epsilon-CW<sub>2</sub>, +1.6% uniaxial deformation along [0001] by DFT (r2SCAN) -> average volume per atom 13 Å³ per atom
YAuO2 [P63/mmc], +0.5% biaxial strain in the (0001) plane by CHGNet 0.3.0+D3(BJ) (machine-learned potential) -> average volume per atom 17 Å³ per atom
Co<sub>2</sub>Fe<sub>4</sub>Ti<sub>7</sub> [C2/m, #12] by DFT (PBEsol) -> average volume per atom 13 Å³ per atom
SSc<sub>2</sub>Se<sub>2</sub> [R3m, #160] by rev-vdW-DF2 -> average volume per atom 23 Å³ per atom
F<sub>6</sub>Na<sub>2</sub>Pt [P-3m1, #164] by DFT (PBEsol) -> average volume per atom 12 Å³ per atom
Al<sub>2</sub>C<sub>6</sub>Cl<sub>10</sub>N<sub>2</sub>S<sub>4</sub> [P-1, #2], pressurized to 1.5 GPa by MACE-MPA-0+D3(BJ) (machine-learned potential) (remark: doubtful: it relaxed to a cell whose proportions differ from the given one's by over 8%) -> average volume per atom 20 Å³ per atom [measured: Al2C6Cl10N2S4 (P-1) at ambient pressure: volume 22.63 Å³/atom (293 K, diffraction)]
Mo<sub>2</sub>Si [I4/mcm, #140] by DFT (PBEsol) -> average volume per atom 14 Å³ per atom
AgLaSe<sub>3</sub>Sr [C2/m, #12], biaxial ε<sub>∥</sub> = +0.75%, (010) plane by hybrid DFT (HSE06) -> average volume per atom 28 Å³ per atom
AgC<sub>2</sub>Rb [P4<sub>2</sub>/mmc, #131] by r2SCAN+rVV10 (remark: doubtful: it relaxed to a cell whose proportions differ from the given one's by over 8%) -> average volume per atom 26 Å³ per atom
Au<sub>3</sub>Cu [Pm-3m, #221] by DFT (PBEsol) -> average volume per atom 16 Å³ per atom [measured: volume 15.76 Å³/atom (diffraction)]
AuCs<sub>2</sub>K<sub>3</sub>O<sub>2</sub>Te [P-4m2, #115] by TM -> average volume per atom 33 Å³ per atom
Ca<sub>3</sub>O<sub>6</sub>Sc<sub>2</sub> [I4/mmm, #139] by DFT (r2SCAN) -> average volume per atom 14 Å³ per atom